Task: estimate the r²SCAN result for Sc$_2$Te in P4/nmm.
Answer: volume 26.8 Å³ per atom

Task: estimate the MACE-MPA-0 (machine-learned potential) result for FeTaNbO6 in Cm.
Answer: volume 13.0 Å³ per atom

Q: What does SevenNet-l3i5 (machine-learned potential) give for TiNbNi2Si4 in P4mm?
A: The volume is 13.7 Å³ per atom.

Q: What does PET-MAD-S 1.6 (machine-learned potential) give for scandium monosulfide in P6$_3$/mmc?
A: The volume is 17.8 Å³ per atom.
Experiment gives ScS (Fm-3m) a volume of 17.23 Å³/atom (diffraction).

Q: What does r²SCAN give for As$_4$BiGa$_3$In$_2$ in F222?
A: The volume is 26.8 Å³ per atom.

Q: What does GGA-PBEsol give for Al$_2$As$_6$B$_2$GaIn in Pm?
A: The volume is 20.2 Å³ per atom.

Task: estimate the GGA-PBEsol result for tetragonal rutile vanadium dioxide.
Answer: volume 9.6 Å³ per atom
When it is measured, the volume is 9.77 Å³/atom (diffraction).

Task: estimate the HSE result for BaSb2AlGaO7 in R3.
Answer: volume 17.8 Å³ per atom

Task: estimate the GGA-PBEsol result for CaPd$_5$Sc$_4$ in P4/mmm.
Answer: volume 18.2 Å³ per atom

Task: estimate the EAM (force field) result for TaPt in Cmcm.
Answer: volume 17.0 Å³ per atom

Task: estimate the r²SCAN result for C$_4$Cu$_4$N$_4$SSe$_3$ in R3m.
Answer: volume 18.9 Å³ per atom

Task: estimate the r²SCAN result for Al$_4$Ga$_3$InN$_6$P$_2$ in Cm.
Answer: volume 13.5 Å³ per atom

Task: estimate the LDA result for InGaSSe in Pmn21.
Answer: volume 22.0 Å³ per atom

Q: What does r2SCAN+rVV10 give for molybdenum ditelluride in P$\bar{6}$m2?
A: The volume is 28.3 Å³ per atom.
As measured, MoTe2 (P63/mmc) has a volume of 24.96 Å³/atom (diffraction).

Task: estimate the GGA-PBEsol result for ZnAl2SnN4 in Pm.
Answer: volume 11.9 Å³ per atom

Task: estimate the PET-OMat-S+D3(BJ) (machine-learned potential) result for Br$_5$Cs$_2$LiNa$_2$ in C2/m.
Answer: volume 32.8 Å³ per atom

Q: What does GGA-PBEsol give for AgCuInNi$_2$Sn in Amm2?
A: The volume is 17.0 Å³ per atom.

Q: What does HSE give for Cl$_6$CsI in R$\bar{3}$m?
A: The volume is 35.5 Å³ per atom.

Task: estimate the r²SCAN result for AsIn$_4$P$_3$ in P3m1.
Answer: volume 26.4 Å³ per atom

Q: What does GGA-PBEsol give for YScCu2O2TeSe in Imm2?
A: The volume is 16.2 Å³ per atom.

Task: estimate the r²SCAN result for Ag$_3$Au$_3$In$_4$Pd$_3$Sn$_2$ in R3.
Answer: volume 20.1 Å³ per atom

Q: What does SCAN+rVV10 give for AgHg$_3$O$_6$Sb in R$\bar{3}$c?
A: The volume is 15.1 Å³ per atom.
As measured, it has a volume of 15.32 Å³/atom (293 K, diffraction).

Task: estimate the GGA-PBEsol result for CoSbSc$_4$ in C2/c.
Answer: volume 21.0 Å³ per atom

Q: What does GGA-PBEsol give for PtCu3Zn in C2/m?
A: The volume is 12.6 Å³ per atom.

Q: What does SG4 give for BeGe$_2$MgP$_4$ in I$\bar{4}$?
A: The volume is 19.3 Å³ per atom.

Q: What does BEEF-vdW give for Nb$_4$S$_3$Se$_3$ in Pm?
A: The volume is 19.6 Å³ per atom.

Q: What does r²SCAN give for Ta$_6$TiW in Pm$\bar{3}$?
A: The volume is 17.9 Å³ per atom.

Task: estimate the SevenNet-l3i5 (machine-learned potential) result for Ag$_2$BaCaF$_2$STe in Imm2.
Answer: volume 21.8 Å³ per atom

Q: What does r²SCAN give for Mg4Te3S in Cm?
A: The volume is 30.6 Å³ per atom.

Q: What does PET-OMat-S (machine-learned potential) give for Al$_2$Co$_{10}$NbPt$_2$W in Imm2?
A: The volume is 12.3 Å³ per atom.

Q: What does vdW-DF3-opt2 give for Ge$_4$MoSi$_4$Ti$_2$W in C222?
A: The volume is 14.6 Å³ per atom.

Q: What does GGA-PBEsol give for RhSiTi in Pnma?
A: The volume is 14.1 Å³ per atom.